Cl (space group Cmce), at 1.5 GPa / r2SCAN+D3(BJ) (remark: without LO-TO splitting) / top zone-centre optical mode 498 cm^-1; vs experimental value: Cl (Cmce) at ambient pressure: highest zone-centre phonon = 540 cm⁻¹ (15 K, Raman spectroscopy)